Simulation summary

Task: estimate the PBEsol, with the gap widened to HSE06's result for ZnCdHg₂S₄ in I4̄2m.
Answer: ion-clamped dielectric constant (Eg increased to the HSE06 value) 6.9 and static dielectric constant with the band gap corrected to the HSE06 value 14.6

In the lab, In2O3 (Ia-3) shows a refractive index of 1.95 (at 1250 nm).
Q: What does HSE06, on the structure from r²SCAN+rVV10, of the electrons alone, at long wavelengths give for bixbyite diindium trioxide?
A: The HSE06-calculated refractive-index anisotropy Δn is 0.000 and the HSE06 refractive index is 2.004.

Task: estimate the r²SCAN+rVV10 result for the (112̄0) surface of GaZnAsS in R3m.
Answer: surface energy γ 0.74 J/m²

Q: What does DFT-r2SCAN give for the (001) surface of Zn₅Fe₃ in P4/mmm?
A: The workfunction is 4.13 eV.

Task: estimate the DFT-r2SCAN result for CaSnO₃ (calcium metastannate) in Pnma.
Answer: interband spacing to the next-higher band at the electron band edge 2.65 eV, minimum splitting between the top two valence bands near the VBM 0.00 eV, mh* along the lightest direction 2.99 m0, maximum eigenvalue of the hole effective-mass tensor 5.17 m0, splitting between the spin-up and spin-down valence band maxima 0.00 eV and splitting between the top two valence bands at the VBM 0.00 eV

Task: estimate the DFT-r2SCAN result for ordered W₀.₅Mo₀.₅ in P4/nmm.
Answer: net magnetic moment μ 0.00 μB per atom

Q: What does DFT-r2SCAN give for Hf₂Mg in I4/mmm?
A: The volume is 22.7 Å³/atom.

Q: What does HSE06 with spin-orbit coupling where it matters, at 300 K give for BiAlB₂O₆ in C2?
A: The electron density-of-states effective mass (HSE06) is 1.63 m0.

Q: What does DFT-r2SCAN give for chalcopyrite lithium aluminum ditelluride?
A: The r2SCAN electronic dielectric constant is 5.56.

Experiment gives Al4C3 (R-3m) a volume of 11.42 Å³/atom (diffraction).
Task: estimate the PBE0 result for rhombohedral tetraaluminium tricarbide in R3̄m.
Answer: volume 11.4 Å³/atom

Task: estimate the DFT-r2SCAN result for the (001) surface of TaMgLaCaO₆ in Pc.
Answer: surface energy γ 1.44 J/m²

Task: estimate the r²SCAN+rVV10 result for the (131) surface of Rb₅AsS₄Br₂ in Amm2 (remark: perhaps lowered by a distortion).
Answer: surface energy γ 0.29 J/m²

Task: estimate the perturbation theory (r²SCAN) result for ZnCdTeSe in R3m.
Answer: electronic relative permittivity εel provided to AMSET 7.1

Task: estimate the DFT-PBEsol result for Fe3Ni12Zn in Im-3m.
Answer: lowest principal resistivity ρ_min at room temperature (phonon scattering only) 2.65 uOhm cm, mean spin polarization of the phonon-limited electrical conductivity 90 %, absolute value of the average spin polarisation of the phonon-limited current 90 % and maximum current spin polarization in any direction (electron–phonon scattering only) 90 %

Task: estimate the r²SCAN+U result for Li2MnGeO4 in Pmn21.
Answer: largest site-resolved magnetic moment 4.07 μB, saturation magnetisation μ_0M_s 0.00 T and ferromagnetic stabilization energy relative to the lowest competing magnetic order -4 meV per magnetic atom

Q: What does DFT-HSE06 give for Y₂Ca₂O₅ in Cmce?
A: The computed Eg^dir is 5.32 eV, the computed Eg (with SOC) is 5.31 eV, the density ρ is 4.82 g cm⁻³ and the E_compound − E_competing phases is 131 meV/atom.

Task: estimate the DFT-r2SCAN result for the (010) surface of Zr₄Sr₃BaO₁₂ in Pm.
Answer: surface energy γ 1.17 J/m²

Q: What does rev-vdW-DF2 give for ZrS₅ in Cmcm?
A: The formation enthalpy is -0.75 eV/atom.

Q: What does r²SCAN+rVV10 give for SnTi₂ in P6₃/mmc?
A: The density ρ is 6.59 g cm⁻³, the E_compound − E_competing phases is 12 meV/atom, the cohesive energy (E_coh) is 4.84 eV/atom and the electronic DOS g(EF) is 0.28 per eV per atom.

Task: estimate the DFT-r2SCAN result for WTc2Si in Fm-3m.
Answer: density ρ 12.11 g cm⁻³, E_compound − E_competing phases 1 meV/atom, cohesive energy (E_coh) 6.61 eV/atom and electronic DOS g(EF) 0.28 per eV per atom

Q: What does ensemble Monte Carlo (on r²SCAN's valleys corrected by HSE06) give for Cd₂MgSe₃ in Imm2?
A: The percentage fall in electron velocity from its maximum on doubling the field is 32 %, the electron vd,max is 1.78 10⁷ cm/s, the electric field to reach 90% of the maximum electron drift velocity is 32 kV/cm, the longitudinal electron mobility (∥ E, Monte Carlo) is 580 cm² V⁻¹ s⁻¹, the field strength at which the electron drift velocity vd peaks is 41 kV/cm and the mean electron energy ⟨E⟩ (F = 100 kV/cm) is 1.234 eV.

Q: What does DFT-r2SCAN give for SrPd4Ga6 in P-6m2?
A: The density ρ is 8.10 g cm⁻³, the E_compound − E_competing phases is 49 meV/atom, the cohesive energy (E_coh) is 3.81 eV/atom and the electronic DOS g(EF) is 0.30 per eV per atom.

Task: estimate the DFT-r2SCAN result for MgO2 in Pa-3.
Answer: lattice thermal conductivity along the most conductive direction at room temperature (BTE, r2SCAN) 39.42 W/m·K and relative increase in r²SCAN κ_lat at room temperature on removing phonon-isotope scattering 6.45 %

Q: What does DFT-r2SCAN give for the (110) surface of MnTa₈ in I4/mmm (no spin)?
A: The surface energy γ is 2.58 J/m².